Q: What does r2SCAN give for Ni₁₂Mn₃W (space group No. 123)?
A: The volume is 11 Å^3/atom.

Task: estimate the HSE06+D3 result for SnBaLi₂Te₄ (space group No. 121).
Answer: volume 31 Å^3/atom

Task: estimate the r2SCAN result for Ba₅Ge₂N₆ (space group No. 19).
Answer: volume 20 Å^3/atom

Task: estimate the r2SCAN+rVV10 result for Ge₃Se₄ (space group No. 2).
Answer: volume 25 Å^3/atom

Q: What does r2SCAN+rVV10 give for Pb₃CaTe₄ (space group No. 166)?
A: The volume is 34 Å^3/atom.

Task: estimate the r2SCAN+rVV10 result for BiIrS (space group P213).
Answer: volume 19 Å^3/atom

Q: What does r2SCAN give for Hf₅Te (space group No. 12) (non-spin-polarized)?
A: The volume is 22 Å^3/atom.

Task: estimate the r2SCAN+rVV10 result for YZnPO (space group P4/nmm).
Answer: volume 16 Å^3/atom

Task: estimate the r2SCAN result for BaSrAuSi3 (space group Fmmm).
Answer: volume 25 Å^3/atom

Q: What does r2SCAN give for ScBa₂O₃F (space group No. 71)?
A: The volume is 16 Å^3/atom.

Q: What does r2SCAN give for VSn₈Zn₇Cu₁₆S₃₂ (space group No. 1)?
A: The volume is 20 Å^3/atom.

Q: What does r2SCAN give for Sm2W2C3 (space group C2/m)?
A: The volume is 15 Å^3/atom.

Task: estimate the r2SCAN+rVV10 result for In4SnSe4 (space group Pa-3).
Answer: volume 29 Å^3/atom

Task: estimate the r2SCAN+rVV10 result for Al₂GaAs₃ (space group No. 9).
Answer: volume 23 Å^3/atom

Task: estimate the r2SCAN result for Ta₄BTe₈ (space group No. 55).
Answer: volume 28 Å^3/atom
Experiment gives it a volume of 25.30 Å³/atom (diffraction).

Task: estimate the HSE06 result for Cs2ZnSnTe4 (space group I-42m).
Answer: volume 40 Å^3/atom

Q: What does r2SCAN give for Ir3Te8 (space group R-3)?
A: The volume is 25 Å^3/atom.

Task: estimate the r2SCAN+rVV10 result for BaSrPb2O6 (space group Pmc21).
Answer: volume 15 Å^3/atom

Q: What does r2SCANh give for Hg₃MgSe₄ (space group No. 215)?
A: The volume is 28 Å^3/atom.

Task: estimate the r2SCAN+rVV10 result for Ga₅Ag₇ (space group No. 12).
Answer: volume 17 Å^3/atom

Q: What does r2SCAN+rVV10 give for GaIn₃Sb₄ (space group No. 215)?
A: The volume is 33 Å^3/atom.

Q: What does r2SCAN give for Ce₅Si₃ (space group No. 140)?
A: The volume is 25 Å^3/atom.

Q: What does r2SCAN+rVV10 give for Eu (space group Cmme)?
A: The volume is 42 Å^3/atom.
Measurements on Eu (Im-3m) find a volume of 47.13 Å³/atom (5 K, diffraction).

Q: What does HSE06 give for WSn₃O₆ (space group No. 15)?
A: The volume is 17 Å^3/atom.